CuBS2 (I-42d, no. 122), (100) plane strained biaxially by -0.8% / HSE06 / theoretical electronic band gap: 2.71 eV; vs measured: CuBS2 (I-42d): optical gap 3.61 eV (at an unstated temperature, by diffuse reflectance, on a powder)